Calculated properties

## YInF$_6$ (yttrium indium fluoride) [P4/mmm], under biaxial strain of +0.75% in the (110) plane
r²SCAN results
calculated band gap E$_g$: 5.30 eV

## NaCrSe$_2$ (sodium chromium selenide) [C2/m], under 2 GPa pressure
GGA-PBEsol results
remark: not the ground state
calculated band gap E$_g$: 0.62 eV

## Mn-Fe-Co-Pd compound MnFeCo$_3$Pd$_3$ [P4mm], under biaxial strain of +1.6% in the (001) plane
RPBE results
calculated band gap E$_g$: 0.00 eV

## TiWSi4 [F222]
optB86b-vdW results
calculated band gap E$_g$: 0.00 eV

## Ga2TeSe [P-3m1], -2% biaxial strain in the (0001) plane
HSE06@PBE results
calculated band gap E$_g$: 1.15 eV
observed: GaTe0.5Se0.5 (alloy, monoclinic, C2/m): band gap 1.8 eV (nanostructure, photoluminescence)

## In3AlSbP3 [Pmm2]
MS2 results
calculated band gap E$_g$: 0.79 eV

## MnFe4Pd5 [P2/m], on the lattice of MnFe4Ni5
r2SCAN+rVV10 results
calculated band gap E$_g$: 0.00 eV

## Au5Cl4Br [I4/mmm]
GGA-PBEsol results
calculated band gap E$_g$: 0.00 eV

## 1T-TiTe$_2$, (0001) in-plane biaxial strain of -2.4%, no out-of-plane cell relaxation
r2SCAN+D3(BJ) results
calculated band gap E$_g$: 0.00 eV
observed: unstrained TiTe2 (P-3m1): band gap 0 eV (metallic, no gap)

## MgH$_2$MoO$_5$ [P$\bar{1}$], -1% uniaxial strain parallel to [001]
PBE0@PBE results
calculated band gap E$_g$: 6.60 eV

## NbO$_2$ (niobium oxide) [P4$_2$/mnm], cell parameters taken from VO$_2$
PBE+U results
calculated band gap E$_g$: 0.00 eV
observed: unstrained NbO2 (I41/a): band gap 0.88 eV

## moissanite-6H (SiC), under biaxial strain of -1.2% in the (11$\bar{2}$0) plane
HSE06@PBE results
calculated band gap E$_g$: 2.83 eV
observed: unstrained SiC (α (mainly 6H), P63mc): band gap 2.86 eV (298 K)

## Ti-Au-Cu compound TiAuCu$_2$ [P4/mmm]
GGA-PBEsol results
calculated band gap E$_g$: 0.00 eV

## ZrTiSe4 [I-4m2]
HSE03 results
calculated band gap E$_g$: 0.00 eV

## BaZnOS [Cmcm], under biaxial strain of +1.2% in the (100) plane
PBE0@PBE results
calculated band gap E$_g$: 4.24 eV
observed: unstrained BaZnOS (Cmcm): band gap 3.9 eV (powder, diffuse reflectance)

## Mn$_3$PtNi$_2$Sb$_3$ (manganese platinum nickel antimonide) [P3m1], under biaxial strain of -1% in the (0001) plane
AM05 results
calculated band gap E$_g$: 0.00 eV

## La$_2$ReO$_5$ (lanthanum rhenium oxide) [I4/m], -0.5% uniaxial strain parallel to [110]
GGA-PBEsol results
calculated band gap E$_g$: 1.01 eV

## AlBiO$_3$ (aluminum bismuth oxide) [R$\bar{3}$], under biaxial strain of -1.2% in the (0001) plane
r2SCAN+D4 results
calculated band gap E$_g$: 3.39 eV

## CaF$_2$ (calcium fluoride) [P4$_2$/mnm], under biaxial strain of +1.2% in the (001) plane
HSE06@PBE results
calculated band gap E$_g$: 8.91 eV
observed: unstrained CaF2 (Fm-3m): band gap 12.0 eV

## Pb$_2$SnTiO$_6$ (lead tin titanium oxide) [Pmm2]
GW (G0W0@PBEsol) results
calculated band gap E$_g$: 3.26 eV

## Sr$_2$AsH [P4/mmm], under biaxial strain of -2% in the (001) plane
DFT-LDA results
calculated band gap E$_g$: 0.00 eV

## In$_4$Al$_3$P$_3$As$_4$ [R3m], under biaxial strain of -0.5% in the (0001) plane
r²SCAN results
calculated band gap E$_g$: 0.98 eV

## Sr$_3$PCl$_3$ [Pm$\bar{3}$m]
PBE0 results
calculated band gap E$_g$: 3.10 eV

## ZnIn2Se4 [I-4]
HSE results
calculated band gap E$_g$: 1.84 eV
observed: band gap 1.82 eV (defect chalcopyrite, 298 K)

## clinocervantite (SbO$_2$), +3% strain along the [100] axis, no transverse cell relaxation
HSE06@PBE results
calculated band gap E$_g$: 3.17 eV
observed: unstrained SbO2 (phase not stated): optical gap 2.95 eV (UV spectroscopy)

## CuS (copper sulfide) [P4$_2$/mmc], +3% uniaxial strain parallel to [110]
r2SCAN+D4 results
calculated band gap E$_g$: 0.00 eV

## NaCl-type SnSe, under biaxial strain of +0.8% in the (001) plane
r²SCAN results
calculated band gap E$_g$: 0.00 eV
observed: unstrained SnSe (phase not stated): band gap 0.9 eV (indirect, bulk)

## Na$_2$Ca$_2$SbAs [Pmm2]
GGA-PBE results
calculated band gap E$_g$: 0.00 eV

## CrTiZrN3 [Imm2], +1% biaxial strain in the (001) plane
GGA-PBE results
calculated band gap E$_g$: 0.00 eV

## HfSn$_3$Se$_6$S$_2$, nanosheet
GGA-PBE results
calculated band gap E$_g$: 0.24 eV

## Ag-Al compound Ag$_3$Al$_4$ [I4/mmm]
r²SCAN results
calculated band gap E$_g$: 0.00 eV

## Mg2ZnO3 [P-3m1]
r²SCAN results
calculated band gap E$_g$: 3.64 eV